DFT results

- Ca$_2$AlIn$_3$O$_8$ (space group Pm): PBEsol orientationally averaged electronic relative permittivity ε$_r$,∞ 4.034, direction-averaged n(0) 2.009
- Mg2Si2P3Bi (space group C2): HLE16 orientationally averaged electronic relative permittivity ε$_r$,∞ 8.602, direction-averaged n(0) 2.933
- InAlP$_2$ (space group P$\bar{4}$m2), +1.5% isotropic strain within the (100) plane: PBEsol (remark: doubtful) orientationally averaged electronic relative permittivity ε$_r$,∞ 9.687, direction-averaged n(0) 3.112 [expt.: InAlP2 (alloy, F-43m): refractive index = 2.9251 (film, at 1735.21 nm, spectroscopic ellipsometry at 1.735 µm)]
- Sr$_3$Ti$_2$ZrO$_9$ (space group P$\bar{3}$m1), -2.4% isotropic strain within the (0001) plane: r2SCAN+D3(BJ)-ATM orientationally averaged electronic relative permittivity ε$_r$,∞ 5.042, direction-averaged n(0) 2.245, double refraction (n$_e$ − n$_o$) 0.030
- Ag$_2$Hf$_2$NbPO$_{10}$ (space group C2): PBEsol orientationally averaged electronic relative permittivity ε$_r$,∞ 4.145, direction-averaged n(0) 2.036
- AgAlS2 (space group P-4m2): r2SCAN+D3(BJ)-ATM orientationally averaged electronic relative permittivity ε$_r$,∞ 5.262, direction-averaged n(0) 2.294, double refraction (n$_e$ − n$_o$) 0.134 [expt.: AgAlS2 (chalcopyrite, I-42d): refractive index = 2.3]
- NaMg$_3$ZnPAs$_2$ (space group Pmm2): PBEsol (remark: doubtful) orientationally averaged electronic relative permittivity ε$_r$,∞ 9.833, direction-averaged n(0) 3.136
- dipotassium ditelluride (space group Pbam): r²SCAN (remark: doubtful) orientationally averaged electronic relative permittivity ε$_r$,∞ 6.135, direction-averaged n(0) 2.477
- Ti$_3$Si$_4$C$_7$ (space group R3m), -2% isotropic strain within the (10$\bar{1}$0) plane: PBEsol (remark: doubtful) orientationally averaged electronic relative permittivity ε$_r$,∞ 12.88, direction-averaged n(0) 3.590
- CsRbK$_2$I$_4$ (space group P2/m), under an applied pressure of 4 GPa: PBEsol orientationally averaged electronic relative permittivity ε$_r$,∞ 3.345, direction-averaged n(0) 1.829
- cubic antiperovskite Mg$_3$NSb, under an applied pressure of 10 GPa: PBEsol (remark: doubtful) orientationally averaged electronic relative permittivity ε$_r$,∞ 15.44, direction-averaged n(0) 3.929
- ordered Rb$_{0.5}$K$_{1.5}$ZnAsH (space group Pm): EV93 orientationally averaged electronic relative permittivity ε$_r$,∞ 5.123, direction-averaged n(0) 2.264
- SrLi2GeS2Se2 (space group C2): PBEsol orientationally averaged electronic relative permittivity ε$_r$,∞ 5.689, direction-averaged n(0) 2.385
- Ca2Mg4Te5S (space group C2/m): PBEsol (remark: doubtful) orientationally averaged electronic relative permittivity ε$_r$,∞ 7.757, direction-averaged n(0) 2.785
- Ca$_2$Y$_2$AgAuTe$_6$ (space group Amm2), -1% isotropic strain within the (001) plane: PBEsol (remark: doubtful) orientationally averaged electronic relative permittivity ε$_r$,∞ 11.63, direction-averaged n(0) 3.411
- Cd$_2$AlNO$_2$ (space group Cmc2$_1$): r2SCAN+D3(BJ) (remark: doubtful) orientationally averaged electronic relative permittivity ε$_r$,∞ 4.843, direction-averaged n(0) 2.201
- LuCdPO (space group R-3m): r2SCAN+D3(BJ)-ATM (remark: doubtful) orientationally averaged electronic relative permittivity ε$_r$,∞ 7.879, direction-averaged n(0) 2.807
- SrCa$_5$P$_3$At$_3$ (space group Cm): PBEsol orientationally averaged electronic relative permittivity ε$_r$,∞ 6.633, direction-averaged n(0) 2.575
- Sr$_2$Au$_2$AsPO$_8$ (space group Amm2): r2SCAN+D3(BJ) orientationally averaged electronic relative permittivity ε$_r$,∞ 3.697, direction-averaged n(0) 1.923
- Cs4AuAgAs2 (space group C2/m): PBEsol (remark: doubtful) orientationally averaged electronic relative permittivity ε$_r$,∞ 7.527, direction-averaged n(0) 2.744
- In$_2$Al$_3$As$_5$ (space group Imm2): PBEsol (remark: doubtful) orientationally averaged electronic relative permittivity ε$_r$,∞ 11.26, average lattice thermal conductivity at 300 K 15.64 W m⁻¹ K⁻¹, average lattice thermal conductivity of the isotopically pure crystal at 300 K 15.66 W m⁻¹ K⁻¹, direction-averaged n(0) 3.355
- SrLaAsS (space group R3m), [11$\bar{2}$0]–[0001] shear strain: +3.6%: PBEsol (remark: doubtful) orientationally averaged electronic relative permittivity ε$_r$,∞ 9.707, direction-averaged n(0) 3.116
- AuSnAs (space group R3m): LDA (remark: doubtful) orientationally averaged electronic relative permittivity ε$_r$,∞ 13.36, direction-averaged n(0) 3.655
- NaAlBiH (space group P6$_3$mc): PBEsol (remark: doubtful) orientationally averaged electronic relative permittivity ε$_r$,∞ 10.30, direction-averaged n(0) 3.209
- BaAg$_2$S$_2$ (space group P$\bar{3}$m1): PBEsol (remark: doubtful) orientationally averaged electronic relative permittivity ε$_r$,∞ 7.948, direction-averaged n(0) 2.819
- strontium dioxide (space group Cmcm), (001)-plane biaxial strain: +2%, cell clamped out of plane: AM05 orientationally averaged electronic relative permittivity ε$_r$,∞ 2.763, direction-averaged n(0) 1.662
- RbKBaSrBr$_6$ (space group R3), using the RbKBaSrI$_6$ cell parameters: r²SCAN orientationally averaged electronic relative permittivity ε$_r$,∞ 2.292, direction-averaged n(0) 1.514, double refraction (n$_e$ − n$_o$) 0.001
- LuFClI (space group R3m): SG4 orientationally averaged electronic relative permittivity ε$_r$,∞ 4.189, direction-averaged n(0) 2.047, double refraction (n$_e$ − n$_o$) -0.188
- K$_2$PbSe$_2$O$_8$ (space group R$\bar{3}$m): r²SCAN orientationally averaged electronic relative permittivity ε$_r$,∞ 3.078, direction-averaged n(0) 1.754, double refraction (n$_e$ − n$_o$) -0.101
- cadmium indium selenide (space group I$\bar{4}$2m): r²SCAN (remark: doubtful) orientationally averaged electronic relative permittivity ε$_r$,∞ 6.647, direction-averaged n(0) 2.578
- La$_2$YF$_3$Br$_6$ (space group C2/m): r2SCAN+D3(BJ)-ATM orientationally averaged electronic relative permittivity ε$_r$,∞ 3.041, direction-averaged n(0) 1.744
- Cs$_2$SrZn$_2$Se$_2$S$_2$ (space group C2/m): r²SCAN orientationally averaged electronic relative permittivity ε$_r$,∞ 4.343, direction-averaged n(0) 2.084